DFT results

When BiTeSe4 (P-1) is calculated with OFR2, the D(E) averaged from about 0.4 eV below to about 0.4 eV above EF is 0.568 states/eV per atom.
We ran r²SCAN on the (101) surface of MoSi2-type Au2Al (I4/mmm) (9.3 Å film) and found that its electron work function is 4.60 eV.
When Ru2Cr(001) (C2/m) (6.0 Å thick film) is calculated with PBEsol (remark: doubtful), the magnetic moment is 0.37 μ_B/atom.
When InAt3 (C2/m) is calculated with PET-MAD-S 1.6+D3(BJ) (machine-learned potential) (remark: without LO-TO splitting), the highest-frequency Γ mode without LO–TO splitting is 147 cm⁻¹.
We ran LDA+U on the point defect Bi_{Cu} (4-fold site) in Cu2SO5 (C2/m) (doped with 25% bismuth) and found that its total spin magnetic moment of the cell is 2 μB and its largest local spin magnetic moment μ_spin is 0.638 μB.
When the point defect P_{Se} in a sheet of PtHfS3Se (doped with 16.7% phosphorus) is calculated with HSEsol (remark: doubtful), the electron affinity χ is 5.31 eV.
When the point defect Cs_{Ba} in Bi3PtBa (P1) (1 out of 6) is calculated with r²SCAN, the substitutional energy is 1.70 eV.
When Pd4Te(101) (P-421c) (7.9 Å thick film) is calculated with r²SCAN, the E_surf is 1.12 J m-2.
When the (100) surface of CaRhSi (P4/nmm) (8.2 Å film) is calculated with rev-vdW-DF2, the calculated E_gap is 0.00 eV.
We ran PBEsol on USbTe (P4/nmm) and found that its D(E) averaged from about 0.4 eV below to about 0.4 eV above EF is 2.159 states/eV per atom, its spin polarization near the Fermi level is 86.17 % and its largest local spin magnetic moment μ_spin is 2.298 μB. In the lab, USbTe (P4/nmm) shows an ordered moment of 1.93 μB (tetragonal P4/nmm, single crystal, for U, magnetization).
We ran PBEsol+D3(BJ) on a neutral Mg vacancy (11-fold site) in SrMg6Au4 (P-6m2) (33-atom cell, from the pure elements) (remark: doubtful: it includes the strain energy of another functional's geometry) and found that its formation energy is 2.01 eV.
We ran r²SCAN on MgCN2(10-10) (R-3m) (7.5 Å thick film) and found that its E_surf is 1.54 J m-2.